First-principles data

PBEsol against the same mixture relaxed again predicts that CoCu11In4S16 in P-4m2 (compare: mixture) has an E(compound) − E(competing-phase mixture) in PBEsol of 32 meV atom⁻¹. r²SCAN predicts that Hf4Pd5Sn4 in P-43m has an enthalpy of formation of -0.70 eV per atom. r²SCAN predicts that Heusler ScPd2Sn in Fm-3m has a volume per atom of 17.5 Å3/atom. As measured, it has a volume of 17.19 Å³/atom (diffraction). r²SCAN gives CoNb in Pm-3m an enthalpy of formation of -0.13 eV per atom. r²SCAN predicts that In3NiRhRuZr3 in P-6 has a modulus of rigidity (G) of 42 GPa and an elastic modulus of 114 GPa. r²SCAN+rVV10 predicts that O4SeTi in P212121 has a frequency of the softest optical mode at the Brillouin-zone center of 76 1/cm and a highest zone-centre vibrational frequency including the LO shift of 881 1/cm. r²SCAN predicts that In6O12PbTl in R-3 has an enthalpy of formation of -1.52 eV per atom. r²SCAN+U gives 3R-CrCuO2 a modulus of rigidity (G) of 57 GPa and an elastic modulus of 155 GPa. PBE0 gives HfSiO4 in P6422 (remark: without LO-TO splitting) an ω_max(Γ) of 1126 1/cm. Experiment gives HfSiO4 (I41/amd) a highest zone-centre phonon of 1018 cm⁻¹ (Raman spectroscopy). AMSET without the carriers' screening of phonons (r²SCAN's bands fitted to HSE06's, with spin-orbit coupling) predicts that CsCu2NbTe4 in C2 (temperature: 300, bands: hse06, carriers: electrons, doping: 19) has a Seebeck coefficient calculated with AMSET at 300 K and an electron concentration of 10¹⁹ cm⁻³ of -450 uV/K, an AMSET-calculated power factor (PF) at 300 K, maximised over electron concentration of 4.8 μW/(cm K²), an AMSET power factor at 300 K and optimal electron doping along the most favourable axis of 11.3 μW/(cm K²), an n-type power factor anisotropy at 300 K (AMSET, best-axis peak over worst-axis value at the same doping) of 8.1 and a ZT at optimal n-type doping (T = 300 K, assumed κL) of 0.13. an independent-particle absorption spectrum (r²SCAN, shifted to HSE06's gap) predicts that CdCu2Se2SiTe2 in Fmm2 has a computed blueshift of the optical absorption onset from the electronic band gap of 0.13 eV, a Δn at 589 nm of 0.149 and a n(589 nm) of 3.31. r²SCAN predicts that Al2La8LuO24Sc5 in P-1 has a static k value of 33.1. phonons alone in r²SCAN, at 300 K predicts that B4BeCTi3 in Amm2 has an electron MFP at 300 K from r²SCAN of 27.9 nm. r²SCAN gives Be2Ni3Zn in P4/mmm a B0 of 187 GPa. r²SCAN predicts that Na3O12Re4 in Im-3 has a B0 of 167 GPa. r²SCAN gives O16PdPo7 in P1 a density of 8.93 g cm⁻³, an energy above the convex hull of competing phases of 36 meV atom⁻¹ and an energy of cohesion of 3.67 eV per atom.